First-principles data

When the iridium bismuth telluride IrBiTe (Pca2_1) is calculated with PBEsol, the volume per atom is 23.1 Å3/atom.
Experiment gives unstrained Rb2TeO3 (C2/m) a volume of 22.73 Å³/atom (diffraction). When rubidium tellurite (Rb2TeO3) (P321) ((0001) plane strained biaxially by -1.5%) is calculated with r2SCAN+SOC, the volume per atom is 22.5 Å3/atom.